First-principles data

Na₂₆ScNb₇O₃₂ (P1)
functional: HSE06
calculated band gap Eg: 4.34 eV

BaSrCaONF (Pnma)
functional: HSE06
calculated band gap Eg: 2.71 eV

CaLaGa₃OS₆ (P2₁)
functional: HSE06
calculated band gap Eg: 3.84 eV

Rb2Ba4Mn5TeO18 (R-3m)
functional: r2SCAN+U
calculated band gap Eg: 2.15 eV

Ta₉Nb₂Pb (P4/nmm), no spin
functional: r2SCAN
calculated band gap Eg: 0.00 eV

BaSF (Cmce)
functional: HSE06
calculated band gap Eg: 2.94 eV
observed: BaSF (C2/m): band gap = 2.7 eV (optical reflectance)

TiSi15Se16S16 (P1)
functional: HSE06
calculated band gap Eg: 2.75 eV

monoclinic copper germanium sulfide
functional: HSEsol
calculated band gap Eg: 1.38 eV
observed: band gap = 1.59 eV (exciton photoluminescence)